Calculated properties

[r2SCAN+rVV10] KVO3 (Pbcm): formation energy per atom = -2.57 eV atom⁻¹ [expt.: formation enthalpy -1170 kJ/mol, or -2.425 eV/atom (orthorhombic)]
[r2SCAN] KCuSi2 (Ama2): net spin moment = 0.00 μ_B/atom
[r2SCAN, from the optical spectrum] Mg2Tl (Pnma): plasma frequency of the Drude term = 6.30 eV
[r2SCAN] Na3ScGe2O7 (Pnma): static dielectric constant ε0 = 10.0
[r2SCAN+rVV10] IrSCl (Pmmn): mass per unit volume = 7.28 g/cc, formation energy with respect to competing phases = 17 meV per atom, E_coh per atom = 4.61 eV atom⁻¹
[linear response in r2SCAN] LiMg4Sn2B6 (P-3m1): electron-phonon coupling constant λ = 0.68
[r2SCAN, of the electrons alone] MgSnP2 (I-42d): refractive index n = 2.852, birefringence magnitude = 0.102
[HSE06] BiCl3 (Pnma): theoretical band-gap energy = 4.38 eV
[r2SCAN+rVV10] Rb2PtP2 (Cmcm): formation energy per atom = -0.63 eV atom⁻¹
[r2SCAN+rVV10] In2Sb2Te3Se2 (R-3m): mass per unit volume = 5.93 g/cc, formation energy with respect to competing phases = 28 meV per atom, E_coh per atom = 2.99 eV atom⁻¹
[r2SCAN] Li2Zr2NbN4 (R-3m): theoretical band-gap energy = 0.00 eV
[PBEsol, Reuss's bound at 300 K] HoAs (Fm-3m): BR (300 K, PBEsol) = 83 GPa
[LDA] HfMo8Ga (R-3m): inverse absorption coefficient α⁻¹ at 30.4 nm from time-dependent density functional theory = 5.7 nm, inverse absorption coefficient α⁻¹ at 58.4 nm from time-dependent density functional theory = 7.2 nm, 30.4 nm reflectivity calculated with time-dependent DFT = 4.45 %, 58.4 nm reflectivity calculated with time-dependent DFT = 29.3 %
[r2SCAN] AgHg2TaF6 (P-31m): minimum plasma frequency over polarization directions = 0.05 eV, flat-surface solar absorptance = 50 %, −Re(ε)/Im(ε) at a wavelength of 633 nm = 1.15, reflectance R at λ = 633 nm = 50 %, visible light transmittance of a film 10 nm thick = 77 %
[r2SCAN] ordered SrMg0.5Zn1.5 (P-6m2): width of the photon-energy range with indefinite permittivity = 0.00 eV, CIELAB chroma C*ab = 11, CIE 1976 lightness (L*) = 86, redness (a*) = -5, b* (yellowness/blueness) = 10, minimum plasma frequency over polarization directions = 4.84 eV
[r2SCAN] SrTa2S4 (Pmm2): theoretical lowest direct bandgap = 0.92 eV
[r2SCAN] Ra2IrH4 (I4/mmm): net spin moment = 0.00 μ_B/atom
[r2SCAN+rVV10] InOF (Pmn21): net spin moment = 0.00 μ_B/atom
[r2SCAN, for the best-conducting or the mean polarisation] ThCr2Si2-type SrPd2Sb2: energy of the first plasmon for the polarisation of highest conductivity or averaged over polarisations = 12.00 eV
[r2SCAN, without spin-orbit coupling, averaged at 300 K] LiCaSb (P-62m): average effective mass of holes = 0.38 mₑ
[r2SCAN] LiYPb (F-43m): atomic volume = 24.3 Å^3/atom
[PBE] LiNbPtZn (F-43m): mass per unit volume = 10.09 g/cc, formation energy with respect to competing phases = 27 meV per atom, E_coh per atom = 4.27 eV atom⁻¹
[Boltzmann equation in r2SCAN] ordered Hf0.5Ti0.5O2 (P2/c), temperature: 300: r2SCAN direction-averaged lattice thermal conductivity κL at 300 K = 4.75 W m-1 K-1, minimum over directions of the lattice thermal conductivity κl at 300 K from r2SCAN Boltzmann transport = 2.94 W m-1 K-1, κph anisotropy ratio (max/min, 300 K, r2SCAN-BTE) = 2.04, mean relative phonon linewidth at 300 K (r2SCAN) = 2.6 %, proportion of κL due to wave-like phonon tunnelling at 300 K (Boltzmann equation, r2SCAN) = 11 %
[r2SCAN, from the optical spectrum] Lu4SeS4 (I4/m): plasma frequency of the Drude term = 4.07 eV
[HSE06] Ag2Se (Cmcm): atomic volume = 24.5 Å^3/atom [expt.: Ag2Se (P212121): volume 19.80 Å³/atom (diffraction)]
[r2SCAN] 3R-CuInO2: formation energy per atom = -1.33 eV atom⁻¹
[r2SCAN] LuCuSeS (P3m1): CBM effective mass = 0.68 mₑ
[r2SCAN] Lu2HgO2Br4 (C2/m): formation energy per atom = -2.26 eV atom⁻¹
[r2SCAN] CdReCO6 (P-1): atomic volume = 16.2 Å^3/atom
[r2SCAN] SrCaCu4As4 (P4mm): mass per unit volume = 6.25 g/cc, formation energy with respect to competing phases = 8 meV per atom, E_coh per atom = 3.68 eV atom⁻¹, D(EF) = 0.32 per eV per atom
[r2SCAN] Fe2N (P-1): net spin moment = 1.05 μ_B/atom [expt.: Fe2N (ζ, Pbcn): saturation moment per atom 0.033 μB (0 K)]
[r2SCAN, with polar phonons by Feynman's polaron] MgZrN2 (R-3m): mp* (large electron polaron) = 0.453 mₑ